First-principles data

When HfSnS4 (space group R-3m) is calculated with DFT-LDA, the calculated VBM–CBM gap is 0.0 eV.

When ordered W0.5Mo0.5O2 (space group P-6m2) (-1% uniaxial deformation along [1-100]) is calculated with GW (G₀W₀@PBEsol), the calculated VBM–CBM gap is 1.3 eV.

We ran DFT (PBE) on Mo2NbCN2 (space group P3m1) and found that its ρ is 8.521 g/cm^3, its average nearest-neighbor distance is 2.187 angstrom, its unit-cell parameter a is 2.924 angstrom, its c-axis lattice parameter is 8.548 angstrom and its ⟨d⟩ from the Mo site to its 6 NNs is 2.184 angstrom.

We ran GFN1-xTB (tight binding) on Ge7C (space group C2/m) ((001) plane strained biaxially by +0.75%) and found that its density of states within about 0.4 eV of the Fermi energy is 0.105 states/eV per atom, its strain energy is 1.092 meV atom⁻¹ and its average in-plane stress (tensile positive) is 1.080 GPa.

When AgNiBiBr (space group R3m) (under 4.5 GPa) is calculated with PW91, the density of states within about 0.2 eV of the Fermi energy is 0.574 states/eV per atom and the mean magnitude of the group velocity on the Fermi surface is 3.888 10⁵ m/s.

When SrZn2N2 (space group P2/m) (-1.6% uniaxial strain along [100]) is calculated with optB88-vdW, the calculated VBM–CBM gap is 0.0 eV. When unstrained SrZn2N2 (P-3m1) is measured, the band gap is 1.6 eV (powder).

When ordered Si0.5Ge0.3Sn0.2 (space group R3m) ((0001) plane strained biaxially by +0.75%) is calculated with GFN1-xTB (tight binding), the strain energy is 1.032 meV atom⁻¹ and the average in-plane stress (tensile positive) is 1.008 GPa.

When TaSiC2 (space group P3m1) (P3m1 atomic arrangement with 25% mixed pairs) is calculated with DFT (PBE) (remark: doubtful: it includes the strain energy of another functional's geometry), the energy relative to the P63mc ordering is -91.50 meV atom⁻¹.

When TiAgGa2 (space group P4/mmm) is calculated with PET-OMat-S (machine-learned potential), the C44 is 51.07 GPa, the νH is 0.294, the longitudinal sound speed in the polycrystalline material is 4.739 km/s, the transverse elastic wave velocity in the polycrystal is 2.560 km/s and the θD from the mean sound velocity is 335.1 K.

When Ba3Cd2Sb4 (space group C2/m) is calculated with LAK, the calculated VBM–CBM gap is 0.0 eV.

When CaFe2O4 (space group Cmcm) (+2% uniaxial deformation along [001]) is calculated with DFT (PBEsol), the atomic volume is 10 A^3/atom.

We ran HSE06@PBE on Ga5AlN6 (space group Cm) (-1.2% uniaxial deformation along [010]) and found that its calculated VBM–CBM gap is 3.3 eV.

We ran optB88-vdW+U on MnSbS3 (space group R-3) and found that its largest single-site spin moment (m_max) is 3.678 μ_B.

We ran PBE0@PBE on ZnSnO3 (space group R32) and found that its calculated VBM–CBM gap is 3.7 eV. In experiments on ZnSnO3 (R-3), the band gap is 3.7 eV (powder, optical absorption).

When NiSi2 (space group Fm-3m) is calculated with revTPSS, the calculated VBM–CBM gap is 0.0 eV.

We ran DFT (PBEsol) on ordered Cd0.5Hg0.5S (space group Cm) and found that its ⟨d⟩ from the Hg site to its 4 NNs is 2.547 angstrom.

We ran r2SCAN meta-GGA on Pb2CrMoO8 (space group I-4m2) (same cell size and shape as Ca2CrMoO8) (remark: doubtful) and found that its hole eff. mass (directional harmonic avg.) is 0.363 m0.

When ScHO2 (space group Cmc21) is calculated with CHGNet 0.3.0+D3(BJ) (machine-learned potential) (remark: without LO-TO splitting), the ω_max(Γ) is 2967 1/cm.

When SrPd2As2 (space group I4/mmm) (+3% biaxial strain in the (001) plane) is calculated with r2SCAN meta-GGA, the strain energy is 13.06 meV atom⁻¹ and the average in-plane stress (tensile positive) is 3.456 GPa.

When ordered InGa0.5Al0.5O3 (space group P-6m2) is calculated with HSE06 hybrid DFT, the calculated Eg (direct) is 3.513 eV.

When Co2B (space group I4/mcm) ((001) plane strained biaxially by +3%) is calculated with LDA (VWN), the density of states within about 0.2 eV of the Fermi energy is 1.251 states/eV per atom, the spin polarization near the Fermi level is -47.59 % and the largest single-site spin moment (m_max) is 0.819 μ_B. When unstrained Co2B (I4/mcm) is measured, the ordered moment is 0.81 μB (single crystal, for Co, magnetometry).

We ran DFT (PBE) on CuAu-I ordered In0.5Ga0.5As and found that its atomic volume is 27 A^3/atom.

When In2Ga6Te3Se5 (space group P3m1) (at 2 GPa) is calculated with PBE+D3(BJ), the calculated VBM–CBM gap is 0.3 eV.

We ran BLYP on ScPb2NbO6 (space group Amm2) ((001) plane strained biaxially by -1%) and found that its calculated Eg (direct) is 2.885 eV. When unstrained ScPb2NbO6 (alloy, Pm-3m) is measured, the band gap is 3.2 eV (optical absorption edge).

We ran WC on rock-salt KCl (space group Fm-3m) (remark: without LO-TO splitting) and found that its ω_max(Γ) is 145 1/cm. Measurements on it find a highest zone-centre phonon of 145.4 cm⁻¹.

When YSc3Al2N6 (space group C2) ((001) plane strained biaxially by +2%) is calculated with MACE-MPA-0 (machine-learned potential), the atomic volume is 11 A^3/atom.

We ran MACE-MPA-0 (machine-learned potential) on CoAgSi2 (space group Pmc21) (remark: doubtful: it relaxed to a cell whose proportions differ from the given one's by over 8%) and found that its compression modulus is 119 GPa.

When ordered Ti2In0.5Al0.5O (space group P-6m2) ((10-10) plane strained biaxially by +0.8%) is calculated with DFT (PBE), the c-axis lattice parameter is 14.32 angstrom, the ρ is 5.452 g/cm^3, the average nearest-neighbor distance is 2.329 angstrom, the shortest center-to-vertex distance in the In coordination polyhedron is 2.973 angstrom, the largest In–ligand distance in the first coordination shell is 3.016 angstrom and the strain along the (10-10) plane normal is -0.591 %.

When YGa2Al3N6 (space group Cm) is calculated with MACE-MPA-0 (machine-learned potential), the G_VRH is 83.78 GPa and the VRH Young's modulus is 213.3 GPa.

When InB2P2As (space group I-4m2) is calculated with DFT (PBE) (remark: doubtful), the density of states within about 0.2 eV of the Fermi energy is 0.027 states/eV per atom.

When ordered In0.5Ga0.5N (space group R-3m) is calculated with r2SCAN+rVV10, the compression modulus is 212 GPa.

When wurtzite InN ((0001) plane strained biaxially by -2.25%) is calculated with DFT (PBE), the atomic volume is 16 A^3/atom. Measurements on unstrained InN (P63mc) find a volume of 15.39 Å³/atom (diffraction).